DFT results

According to DFT (PBEsol), W₂Pt₄Ni₃ (C2/m) (uniaxial [100] strain of +2.4%, laterally clamped) has a density of states within about 0.2 eV of the Fermi energy of 0.479 states/eV per atom, an E_strain of 10.26 meV per atom and an applied uniaxial stress (σ > 0 for tension) of 9.743 GPa.

At the DFT (PBEsol) level, FeCoNi₂ (I4/mmm) ((001) biaxial strain, ε∥ = +2.4%, ε⊥ = 0) shows a density of states within about 0.2 eV of the Fermi energy of 0.747 states/eV per atom, a mean magnitude of the group velocity on the Fermi surface of 3.191 10⁵ m/s, a spin polarization near the Fermi level of -59.12 %, a maximum atom-resolved spin moment of 2.775 μ_B, an E_strain of 16.75 meV per atom and an avg. in-plane stress (+ = tension) of 10.68 GPa.

According to r²SCAN+rVV10, Ti₅WCo₄ (P4/mmm) has a density of states within about 0.2 eV of the Fermi energy of 0.964 states/eV per atom.

At the DFT (PBEsol) level, fcc Pd shows a density of states within about 0.2 eV of the Fermi energy of 2.217 states/eV per atom, a mean magnitude of the group velocity on the Fermi surface of 2.952 10⁵ m/s and an E − E_bcc of -53.60 meV per atom.

At the optB88-vdW level, Mg4RhCu2Ag (R-3m) shows a density of states within about 0.2 eV of the Fermi energy of 0.357 states/eV per atom.

At the vdW-DF2 level, WGe₂ (P6₂22) shows a density of states within about 0.2 eV of the Fermi energy of 0.362 states/eV per atom.

At the LAK level, HfNbS4 (P2/m) shows a density of states within about 0.2 eV of the Fermi energy of 0.394 states/eV per atom.

According to DFT (PBEsol), WC (Fm-3m) (lattice parameters set to TaC values) has a density of states within about 0.2 eV of the Fermi energy of 0.566 states/eV per atom.

According to hybrid DFT (HSE06), NbCo₃Si₅ (I-4m2) has a density of states within about 0.2 eV of the Fermi energy of 0.237 states/eV per atom.

At the optB88-vdW level, CaCu4In2Sn (R-3m) (on the lattice of CaPd4In2Sn) shows a density of states within about 0.2 eV of the Fermi energy of 0.421 states/eV per atom.

At the LDA+SOC level, Ti5Mo4 (P-3m1) (+2.4% biaxial strain in the (10-10) plane) shows a density of states within about 0.2 eV of the Fermi energy of 1.266 states/eV per atom.

According to DFT (PBEsol), MgZnGa (P6₃/mmc) has a density of states within about 0.2 eV of the Fermi energy of 0.333 states/eV per atom.

According to PBEsol+SOC, Ca₂Au₄GaGe₃ (P-4m2) (pressure: 4 GPa) (remark: doubtful: the average over energy may be far from the value at the Fermi level itself, and can even change the other way) has a density of states within about 0.2 eV of the Fermi energy of 0.382 states/eV per atom.

According to DFT (r2SCAN), Zr₂Ta₂NbNi (C2/m) (remark: doubtful: the average over energy may be far from the value at the Fermi level itself, and can even change the other way) has a density of states within about 0.2 eV of the Fermi energy of 0.912 states/eV per atom.

According to DFT-LDA, HfCuGe (P6₃/mmc) has a density of states within about 0.2 eV of the Fermi energy of 0.322 states/eV per atom.

At the MS2 level, SrAg₃Ga₂ (P6/mmm) shows a density of states within about 0.2 eV of the Fermi energy of 0.477 states/eV per atom.

According to BEEF-vdW, Au₂Ag₆P (Immm) has a density of states within about 0.2 eV of the Fermi energy of 0.333 states/eV per atom.

According to optB88-vdW, PdAuAgSn₂ (P3m1) has a density of states within about 0.2 eV of the Fermi energy of 0.348 states/eV per atom.

According to BEEF-vdW, CaMgSb (I4/mmm) (uniaxial strain ε = -2% along [001]) has a density of states within about 0.2 eV of the Fermi energy of 0.236 states/eV per atom, an E_strain of 2.983 meV per atom and an applied uniaxial stress (σ > 0 for tension) of -1.746 GPa.

According to hybrid DFT (HSE06), ordered Mg₃PdAl₀.₅Ga₀.₅ (Pmm2) (uniaxial strain ε = -1% along [010]) has a density of states within about 0.2 eV of the Fermi energy of 0.307 states/eV per atom and an applied uniaxial stress (σ > 0 for tension) of -0.798 GPa.

At the TASK level, ordered Ag₂Te₀.₅S₂.₅ (I4/m) shows a density of states within about 0.2 eV of the Fermi energy of 0.432 states/eV per atom.

Experiment gives CsCoCl3 (P63/mmc) an ordered moment of 3.11 μB (for Co, extrapolated to 0 K, by neutron diffraction, on a single crystal). According to DFT (PBEsol), CsCoCl3 (P63/mmc) (+2.25% biaxial strain in the (0001) plane) has a density of states within about 0.2 eV of the Fermi energy of 0.903 states/eV per atom, a spin polarization near the Fermi level of -98.28 %, a maximum atom-resolved spin moment of 2.434 μ_B, an E_strain of 2.570 meV per atom and an avg. in-plane stress (+ = tension) of 0.771 GPa.

At the N12 level, Sc2CuIn3 (P3m1) shows a density of states within about 0.2 eV of the Fermi energy of 0.430 states/eV per atom.

At the DFT (r2SCAN) level, Al₃P₂As (Immm) shows a density of states within about 0.2 eV of the Fermi energy of 0.286 states/eV per atom.